crystal & symmetry & system & functional & remark & result & lab value \\
\hline
ZrNbBi & I4/mmm & - & HSE & - & calculated bandgap 0.00 eV & - \\
L21 GdPd2In & - & -1% biaxial strain parallel to (001) & PET-OMat-S (machine-learned potential) & - & average volume per atom 20.0 Å³ per atom & unstrained GdPd2In (Fm-3m): volume = 19.27 Å³/atom (diffraction) \\
Na2Be2AsP & C2/m & - & HSE & - & average volume per atom 17.9 Å³ per atom & - \\
AuCd-type MoIr & - & (001)-plane biaxial strain: +2%, cell clamped out of plane & MACE-MPA-0 (machine-learned potential) & without LO-TO splitting & ω_max(Γ) 173 1/cm & - \\
Au2CrO2 & P-3m1, #164 & - & AM05 & - & calculated bandgap 0.00 eV & - \\
BaLa2O2 & I4/mmm & on the lattice of BaY2O2 & HSE & without LO-TO splitting & ω_max(Γ) 451 1/cm & - \\
Pb6CdSTe6 & R3m, #160 & +0.75% biaxial strain parallel to (0001) & HSE & - & strain component in the direction normal to (0001) -0.779 % & - \\
MgCdZn3Se5 & R3m, #160 & - & r²SCAN & - & hole effective mass (harmonic mean over directions) 0.429 m₀ & - \\
BaAu2 & P6/mmm, #191 & in the unit cell of BaCu2 & LDA & - & lowest zone-center optical phonon frequency (negative if imaginary) -72.26 1/cm & - \\
Sr2AsBr & R-3m, #166 & (0001)-plane biaxial strain: +3.6%, cell clamped out of plane & GGA-PBEsol & - & strain energy 19.50 meV per atom; direction-averaged in-plane stress σip (positive for tension) 2.530 GPa & - \\
GaAlSeS & P3m1, #156 & - & rev-vdW-DF2 & - & hole effective mass (harmonic mean over directions) 0.412 m₀; Hill-averaged shear modulus GH 17.77 GPa; E_Hill 44.74 GPa; elastic stiffness coefficient c11 99.49 GPa; elastic stiffness coefficient c12 25.98 GPa & - \\
Mg3Zn3Se4Te2 & P3m1 & - & AM05 & - & electron band mass 0.16 m₀ & - \\